Calculated properties

PBE run on CrZr2N3 (space group I4/mmm) finished: net moment = 0.44 μB per atom
HSE06 run on CuAu-ordered Ga2AsSb (space group P-4m2) finished: theoretical smallest direct gap = 0.457 eV [measured: GaAs0.5Sb0.5 (alloy, F-43m): band gap 0.81 eV]
PW91 run on HfTiO₄ (space group Cmmm) (remark: doubtful: it includes the strain energy of another functional's geometry) finished: energy of formation = -3.27 eV per atom [measured: HfTiO4 (orthorhombic alpha-PbO2 type, disordered, Pbcn): formation enthalpy -2034 kJ/mol, or -3.513 eV/atom (powder, 298 K, oxide-melt solution calorimetry with tabulated oxide enthalpies)]
PBEsol run on TiZrHf₂O₈ (space group Pmm2), +1% biaxial strain in the (001) plane finished: hole mass (harmonic mean over directions) = 2.506 m_e, energy relative to the unstrained cell = 1.209 meV/atom, mean in-plane stress, positive in tension = 0.981 GPa
PBE run on NiRu₂Rh (space group P3m1) finished: energy of formation = 0.04 eV per atom
PBE run on Be4CuAl (space group F-43m), -1.5% biaxial strain in the (110) plane finished: density of states within about 0.2 eV of the Fermi level = 0.137 states/eV per atom, energy relative to the unstrained cell = 4.381 meV/atom, mean in-plane stress, positive in tension = -4.904 GPa
LDA run on TiHf₃CN₃ (space group P4mm) finished: density of states within about 0.2 eV of the Fermi level = 0.319 states/eV per atom
LDA run on manganese monosilicide (space group F4̄3m) finished: density of states within about 0.2 eV of the Fermi level = 0.750 states/eV per atom, mean Fermi velocity = 3.789 10⁵ m/s, spin polarisation near the Fermi level = -33.88 %, largest spin moment on one atom = 2.294 μB [measured: MnSi (cubic B20, P213): ordered moment 0.4 μB (for Mn, 0 K)]
PET-OMAD-S (machine-learned potential) run on Pt₄Si₃Ge (space group Pm), +1.5% biaxial strain in the (001) plane finished: energy relative to the unstrained cell = 5.324 meV/atom, mean in-plane stress, positive in tension = 3.635 GPa
mBJ run on Mg3Y2As4 (space group P-43m), +1.5% biaxial strain in the (001) plane, other dimensions held finished: theoretical smallest direct gap = 2.145 eV
TASK run on ZnCdSSe (space group P3m1) finished: hole mass (harmonic mean over directions) = 0.489 m_e
PBEsol run on AlGaPAs (space group Pmm2) finished: longest distance from P to its first shell of neighbours = 2.381 Å